Calculated properties

HgSnPb<sub>3</sub>Te<sub>5</sub> (space group R3m) / LDA / formation energy: -0.33 eV per atom
TaAu3 (space group I4/mmm) / mBEEF / volume: 16.7 Å³ per atom
Sn<sub>2</sub>Ca<sub>4</sub>S<sub>3</sub>O<sub>5</sub> (space group Pm), +0.5% (001) biaxial strain / SCAN+rVV10 / calculated smallest direct gap: 1.177 eV
Ru (space group Pm-3n) / HSE06 / volume: 13.6 Å³ per atom; vs experimental value: Ru (P63/mmc): volume = 13.57 Å³/atom (diffraction)
PtY<sub>2</sub> (space group Pnma), biaxially strained by +2% in the (100) plane, cell otherwise fixed / PET-MAD-S 1.6 (machine-learned potential) / energy relative to the unstrained cell: 9.480 meV/atom / mean in-plane stress, positive in tension: 2.884 GPa
KRbLa2O4 (space group P-6m2) / PBEsol / elastic Debye temperature: 317.9 K
SnMgLi<sub>2</sub>Te<sub>4</sub> (space group I-4) / HSE12 (remark: doubtful) / electron effective mass: 0.46 electron masses
Zn<sub>5</sub>CdSnO<sub>7</sub> (space group R3m) / MACE-MPA-0 (machine-learned potential) / elastic constant C11: 95.61 GPa / elastic constant C12: 142.1 GPa / elastic constant C13: 74.39 GPa / elastic constant C33: 203.7 GPa / elastic constant C44: -62.83 GPa
TaZnIn2 (space group P4/mmm) / HSE06 / calculated band gap: 0.00 eV
SrCl2 (space group P-3m1) / vdW-DF3-opt1 / volume: 30.5 Å³ per atom; vs experimental value: SrCl2 (Fm-3m): volume = 28.23 Å³/atom (diffraction)
NbHf<sub>2</sub>Se<sub>3</sub>Te<sub>3</sub> (space group P3m1), -1% (0001) biaxial strain / LAK / density of states within about 0.2 eV of the Fermi level: 0.404 states/eV per atom
2H-WTe2 (space group P63/mmc), at 2 GPa / rev-vdW-DF2 / volume: 24.4 Å³ per atom